DFT results

scheelite-type KReO₄; DFT-r2SCAN; energy of formation -2.05 eV per atom [measured: formation enthalpy -1097 kJ/mol (evaluated thermochemical data)]
CsAuH₄ [I4/mcm, tetragonal]; r²SCAN+rVV10; energy of formation -0.14 eV per atom
TlSeH [P4/nmm, tetragonal]; DFT-r2SCAN; energy of formation -0.19 eV per atom
Th₂As₂O [P2₁/c, monoclinic]; DFT-r2SCAN; energy of formation -2.23 eV per atom
LiBaYO3 [Cmcm]; r²SCAN+rVV10; energy of formation -3.12 eV per atom
KH₃Cl₄ [R3m, rhombohedral]; r²SCAN+rVV10; energy of formation -1.03 eV per atom
ZnSnTeO₆ [P312, trigonal]; DFT-HSE06; energy of formation -1.26 eV per atom
TlP₂ON₃ [Ima2, orthorhombic]; DFT-r2SCAN; energy of formation -0.82 eV per atom
K₂NaPO₄ [I4̄, tetragonal]; r²SCAN+rVV10; energy of formation -2.40 eV per atom
YB₃O₆ [C2, monoclinic]; DFT-r2SCAN; energy of formation -2.93 eV per atom
BiSI [P3m1, trigonal]; r²SCAN+rVV10; energy of formation -0.46 eV per atom [measured: BiSI (Pnma): formation enthalpy -116.3 kJ/mol (powder, 298 K, decomposition pressure measurements)]
Hf₅N₄Se₄ [P2/m, monoclinic]; r²SCAN+rVV10; energy of formation -1.81 eV per atom
Dy₂InGe₂ [P4/mbm, tetragonal]; DFT-r2SCAN; energy of formation -0.81 eV per atom
Ta₂CoSi₂ [Immm, orthorhombic]; DFT-PBE; energy of formation -0.64 eV per atom
L12 Ni₃Ge [Pm3̄m, cubic]; DFT-r2SCAN; energy of formation -0.24 eV per atom [measured: formation enthalpy -117 kJ/mol]
NaSrPt [Pnma]; DFT-PBEsol; energy of formation -0.39 eV per atom
Ti₄NiH₅ [P4̄m2, tetragonal]; DFT-r2SCAN; energy of formation -0.47 eV per atom
Mg(SCN)₂ [C2/m, monoclinic]; DFT (LDA); energy of formation -0.25 eV per atom
Pb₂TeI₂ [P3m1, trigonal]; vdW-DF3-opt2; energy of formation -0.50 eV per atom
KSnVO4 [P213]; r²SCAN+rVV10; energy of formation -2.11 eV per atom
Ag₃ICl₄ [C2/m, monoclinic]; r²SCAN+D4; energy of formation -0.55 eV per atom
HT-TiPtGe [Pnma]; DFT-r2SCAN; energy of formation -0.84 eV per atom
Be4O(SO4)3 [F-43c]; r²SCAN+rVV10; energy of formation -2.07 eV per atom
LiPt₂B₂ [I4/mmm, tetragonal]; DFT-PBEsol; energy of formation -0.37 eV per atom
K3Cd4As4 [I4/mmm]; DFT-r2SCAN; energy of formation -0.46 eV per atom
BiHgI₅ [P4/n, tetragonal]; r²SCAN+rVV10; energy of formation -0.38 eV per atom
KTaMo2O9 [Cm]; DFT-r2SCAN; energy of formation -2.42 eV per atom
Mo6Be2C7 [R3m]; DFT-r2SCAN; energy of formation -0.18 eV per atom
RbK₃Nb₄N₈ [P4̄, tetragonal]; DFT-HSE06; energy of formation -0.85 eV per atom
Rb2Mg2HF5 [P4/mmm]; DFT-r2SCAN; energy of formation -3.00 eV per atom
KZnAlAs₂ [P3m1, trigonal]; DFT-r2SCAN; energy of formation -0.57 eV per atom
KY(TeO3)2 [Pnma]; DFT-r2SCAN; energy of formation -2.04 eV per atom